formula	space group	expt.	method	result
CuIn5S4Se4	P-42m	-	Boltzmann equation in r²SCAN	coherence fraction κC/(κP + κC) at 300 K from r2SCAN BTE calculations 2.56 %; κL anisotropy (max/min) at 300 K from the r²SCAN phonon BTE 1.28; minimum over directions of the lattice thermal conductivity κl at 300 K from r2SCAN Boltzmann transport 3.47 W/m·K; average frequency-normalised phonon linewidth at 300 K (Boltzmann transport, r2SCAN) 1.56 %; average lattice thermal conductivity at 300 K from the Boltzmann transport equation with r2SCAN 4.12 W/m·K
ordered InAs0.25P0.75	Amm2	-	Boltzmann equation in r²SCAN+rVV10	coherence fraction κC/(κP + κC) at 300 K from r2SCAN BTE calculations 0.00 %; lattice thermal conductivity anisotropy κ_max/κ_min at 300 K (dispersion-corrected r2SCAN) 1.12; κ_lat along the lowest-conductivity axis (T = 300 K, r2SCAN+rVV10) 32.59 W/m·K; mean relative phonon linewidth at 300 K (dispersion-corrected r2SCAN) 0.6 %; average lattice thermal conductivity at 300 K from the Boltzmann transport equation with r2SCAN 33.90 W/m·K
Hg3BeSe4	P-43m	-	Boltzmann equation in r²SCAN	coherence fraction κC/(κP + κC) at 300 K from r2SCAN BTE calculations 16.73 %; κL anisotropy (max/min) at 300 K from the r²SCAN phonon BTE 1.00; minimum over directions of the lattice thermal conductivity κl at 300 K from r2SCAN Boltzmann transport 0.86 W/m·K; average frequency-normalised phonon linewidth at 300 K (Boltzmann transport, r2SCAN) 7.68 %; orientationally averaged κ_lat at 300 K from r2SCAN 0.86 W/m·K
Lu4Hf3O12	P-1	-	Boltzmann equation in r²SCAN	coherence fraction κC/(κP + κC) at 300 K from r2SCAN BTE calculations 20.69 %; κL anisotropy (max/min) at 300 K from the r²SCAN phonon BTE 1.47; lattice thermal conductivity along the least conductive direction at 300 K (r2SCAN) 2.56 W/m·K; average frequency-normalised phonon linewidth at 300 K (Boltzmann transport, r2SCAN) 2.70 %; average lattice thermal conductivity at 300 K from the Boltzmann transport equation with r2SCAN 3.11 W/m·K
AlSbTeZn	R3m	-	Boltzmann equation in r²SCAN+rVV10	coherence fraction κC/(κP + κC) at 300 K from r2SCAN BTE calculations 0.28 %; κL anisotropy (max/min) at 300 K from the r²SCAN phonon BTE 1.08; minimum over directions of the lattice thermal conductivity κl at 300 K from r2SCAN Boltzmann transport 15.71 W/m·K; average frequency-normalised phonon linewidth at 300 K (Boltzmann transport, r2SCAN) 0.66 %; average lattice thermal conductivity at 300 K (r2SCAN+rVV10) 16.5 W/m·K
stannite-type copper magnesium tin sulfide	-	-	Boltzmann equation in r²SCAN+rVV10	coherence fraction κC/(κP + κC) at 300 K from r2SCAN BTE calculations 2.19 %; lattice thermal conductivity anisotropy κ_max/κ_min at 300 K (dispersion-corrected r2SCAN) 1.14; κ_lat along the lowest-conductivity axis (T = 300 K, r2SCAN+rVV10) 5.84 W/m·K; mean relative phonon linewidth at 300 K (dispersion-corrected r2SCAN) 3.1 %; average lattice thermal conductivity at 300 K from the Boltzmann transport equation with r2SCAN 6.38 W/m·K
zircon-type BNbO4	-	-	Boltzmann equation in r²SCAN	coherence fraction κC/(κP + κC) at 300 K from r2SCAN BTE calculations 1.22 %; κL anisotropy (max/min) at 300 K from the r²SCAN phonon BTE 1.34; minimum over directions of the lattice thermal conductivity κl at 300 K from r2SCAN Boltzmann transport 34.50 W/m·K; average frequency-normalised phonon linewidth at 300 K (Boltzmann transport, r2SCAN) 0.65 %; average lattice thermal conductivity at 300 K from the Boltzmann transport equation with r2SCAN 38.40 W/m·K; mean phonon thermal conductivity κph at 300 K and 20 nm grain size calculated with the r2SCAN functional 9.75 W/m·K
cubic cadmium telluride	-	thermal conductivity = 5.9 W/(m K) (300 K)	Boltzmann equation in r²SCAN+rVV10	coherence fraction κC/(κP + κC) at 300 K from r2SCAN BTE calculations 1.59 %; κL anisotropy (max/min) at 300 K from the r²SCAN phonon BTE 1.00; minimum over directions of the lattice thermal conductivity κl at 300 K from r2SCAN Boltzmann transport 5.58 W/m·K; average frequency-normalised phonon linewidth at 300 K (Boltzmann transport, r2SCAN) 2.70 %; average lattice thermal conductivity at 300 K from the Boltzmann transport equation with r2SCAN 5.58 W/m·K
magnesium germanium phosphide	I-42d	-	Boltzmann equation in r²SCAN+rVV10	coherence fraction κC/(κP + κC) at 300 K from r2SCAN BTE calculations 0.95 %; κL anisotropy (max/min) at 300 K from the r²SCAN phonon BTE 1.15; minimum over directions of the lattice thermal conductivity κl at 300 K from r2SCAN Boltzmann transport 21.69 W/m·K; average frequency-normalised phonon linewidth at 300 K (Boltzmann transport, r2SCAN) 0.70 %; average lattice thermal conductivity at 300 K from the Boltzmann transport equation with r2SCAN 22.74 W/m·K
Bi2(SeO3)3	P21/c	-	Boltzmann equation in r²SCAN	coherence fraction κC/(κP + κC) at 300 K from r2SCAN BTE calculations 36.32 %; mean phonon Γ/ω (r2SCAN, 300 K) 3.8 %
Ge2Te3	P-31m	-	Boltzmann equation in r²SCAN+rVV10	coherence fraction κC/(κP + κC) at 300 K from r2SCAN BTE calculations 6.13 %; average frequency-normalised phonon linewidth at 300 K (Boltzmann transport, r2SCAN) 2.56 %
MgZnTeSe	R3m	-	Boltzmann equation in r²SCAN+rVV10	coherence fraction κC/(κP + κC) at 300 K from r2SCAN BTE calculations 0.45 %; lattice thermal conductivity anisotropy κ_max/κ_min at 300 K (dispersion-corrected r2SCAN) 1.34; κ_lat along the lowest-conductivity axis (T = 300 K, r2SCAN+rVV10) 11.13 W/m·K; mean relative phonon linewidth at 300 K (dispersion-corrected r2SCAN) 0.9 %; average lattice thermal conductivity at 300 K from the Boltzmann transport equation with r2SCAN 13.68 W/m·K
O4SnZr	Cmmm	-	Boltzmann equation in r²SCAN	coherence fraction κC/(κP + κC) at 300 K from r2SCAN BTE calculations 1.00 %; κL anisotropy (max/min) at 300 K from the r²SCAN phonon BTE 1.62; minimum over directions of the lattice thermal conductivity κl at 300 K from r2SCAN Boltzmann transport 24.23 W/m·K; mean phonon Γ/ω (r2SCAN, 300 K) 1.3 %; average lattice thermal conductivity at 300 K from the Boltzmann transport equation with r2SCAN 29.77 W/m·K
Ag2ZnSnS4	I-42m	-	Boltzmann equation in r²SCAN+rVV10	coherence fraction κC/(κP + κC) at 300 K from r2SCAN BTE calculations 11.91 %; κL anisotropy (max/min) at 300 K from the r²SCAN phonon BTE 2.12; minimum over directions of the lattice thermal conductivity κl at 300 K from r2SCAN Boltzmann transport 0.66 W/m·K; average frequency-normalised phonon linewidth at 300 K (Boltzmann transport, r2SCAN) 4.72 %; average lattice thermal conductivity at 300 K (r2SCAN+rVV10) 1.16 W/m·K
CuGaS5Zn3	P1	-	Boltzmann equation in r²SCAN	coherence fraction κC/(κP + κC) at 300 K from r2SCAN BTE calculations 1.70 %; κL anisotropy (max/min) at 300 K from the r²SCAN phonon BTE 1.13; minimum over directions of the lattice thermal conductivity κl at 300 K from r2SCAN Boltzmann transport 14.76 W/m·K; average frequency-normalised phonon linewidth at 300 K (Boltzmann transport, r2SCAN) 2.26 %; orientationally averaged κ_lat at 300 K from r2SCAN 15.6 W/m·K
As2Ga4O9	Pbam	-	Boltzmann equation in r²SCAN	coherence fraction κC/(κP + κC) at 300 K from r2SCAN BTE calculations 10.14 %; κL anisotropy (max/min) at 300 K from the r²SCAN phonon BTE 1.43; lattice thermal conductivity along the least conductive direction at 300 K (r2SCAN) 4.28 W/m·K; average frequency-normalised phonon linewidth at 300 K (Boltzmann transport, r2SCAN) 3.92 %; average lattice thermal conductivity at 300 K from the Boltzmann transport equation with r2SCAN 5.05 W/m·K
Cu2GaInS3Te	P1	-	Boltzmann equation in r²SCAN	coherence fraction κC/(κP + κC) at 300 K from r2SCAN BTE calculations 1.66 %; κL anisotropy (max/min) at 300 K from the r²SCAN phonon BTE 1.10; minimum over directions of the lattice thermal conductivity κl at 300 K from r2SCAN Boltzmann transport 5.51 W/m·K; average frequency-normalised phonon linewidth at 300 K (Boltzmann transport, r2SCAN) 2.54 %; average lattice thermal conductivity at 300 K from the Boltzmann transport equation with r2SCAN 5.84 W/m·K
4H-zinc sulfide	-	ZnS (F-43m): thermal conductivity = 27 W/(m K) (m-ZnS grade)	Boltzmann equation in r²SCAN	coherence fraction κC/(κP + κC) at 300 K from r2SCAN BTE calculations 1.00 %; κL anisotropy (max/min) at 300 K from the r²SCAN phonon BTE 1.04; minimum over directions of the lattice thermal conductivity κl at 300 K from r2SCAN Boltzmann transport 30.11 W/m·K; average frequency-normalised phonon linewidth at 300 K (Boltzmann transport, r2SCAN) 1.80 %; orientationally averaged κ_lat at 300 K from r2SCAN 30.9 W/m·K
greenockite (cadmium sulfide)	-	thermal conductivity = 0.16 W/(cm K) (283 K)	Boltzmann equation in r²SCAN	coherence fraction κC/(κP + κC) at 300 K from r2SCAN BTE calculations 0.30 %; κL anisotropy (max/min) at 300 K from the r²SCAN phonon BTE 1.11; minimum over directions of the lattice thermal conductivity κl at 300 K from r2SCAN Boltzmann transport 12.73 W/m·K; average frequency-normalised phonon linewidth at 300 K (Boltzmann transport, r2SCAN) 0.78 %; orientationally averaged κ_lat at 300 K from r2SCAN 13.2 W/m·K
chalcopyrite silver aluminum telluride	-	-	Boltzmann equation in r²SCAN	coherence fraction κC/(κP + κC) at 300 K from r2SCAN BTE calculations 4.93 %; κL anisotropy (max/min) at 300 K from the r²SCAN phonon BTE 1.04; minimum over directions of the lattice thermal conductivity κl at 300 K from r2SCAN Boltzmann transport 1.58 W/m·K; average frequency-normalised phonon linewidth at 300 K (Boltzmann transport, r2SCAN) 2.56 %; orientationally averaged κ_lat at 300 K from r2SCAN 1.6 W/m·K
monoclinic aluminum niobate	-	thermal conductivity = 2 W/(m K) (polycrystal, 90.6% dense, 298 K, laser flash with DSC heat capacity)	Boltzmann equation in r²SCAN	coherence fraction κC/(κP + κC) at 300 K from r2SCAN BTE calculations 2.35 %; κL anisotropy (max/min) at 300 K from the r²SCAN phonon BTE 1.44; minimum over directions of the lattice thermal conductivity κl at 300 K from r2SCAN Boltzmann transport 14.72 W/m·K; average frequency-normalised phonon linewidth at 300 K (Boltzmann transport, r2SCAN) 1.32 %; orientationally averaged κ_lat at 300 K from r2SCAN 17.1 W/m·K
N3TaZn2	Cmc21	-	Boltzmann equation in r²SCAN	coherence fraction κC/(κP + κC) at 300 K from r2SCAN BTE calculations 0.81 %; κL anisotropy (max/min) at 300 K from the r²SCAN phonon BTE 1.17; minimum over directions of the lattice thermal conductivity κl at 300 K from r2SCAN Boltzmann transport 21.45 W/m·K; average frequency-normalised phonon linewidth at 300 K (Boltzmann transport, r2SCAN) 0.82 %; orientationally averaged κ_lat at 300 K from r2SCAN 22.8 W/m·K
dolomite-type barium titanium borate	-	-	Boltzmann equation in r²SCAN	coherence fraction κC/(κP + κC) at 300 K from r2SCAN BTE calculations 20.06 %; κL anisotropy (max/min) at 300 K from the r²SCAN phonon BTE 3.49; minimum over directions of the lattice thermal conductivity κl at 300 K from r2SCAN Boltzmann transport 0.95 W/m·K; mean phonon Γ/ω (r2SCAN, 300 K) 5.6 %; average lattice thermal conductivity at 300 K from the Boltzmann transport equation with r2SCAN 2.52 W/m·K
Li3NbS4	P-43m	-	Boltzmann equation in r²SCAN	coherence fraction κC/(κP + κC) at 300 K from r2SCAN BTE calculations 7.45 %; κL anisotropy (max/min) at 300 K from the r²SCAN phonon BTE 1.00; minimum over directions of the lattice thermal conductivity κl at 300 K from r2SCAN Boltzmann transport 2.34 W/m·K; average frequency-normalised phonon linewidth at 300 K (Boltzmann transport, r2SCAN) 6.94 %; orientationally averaged κ_lat at 300 K from r2SCAN 2.34 W/m·K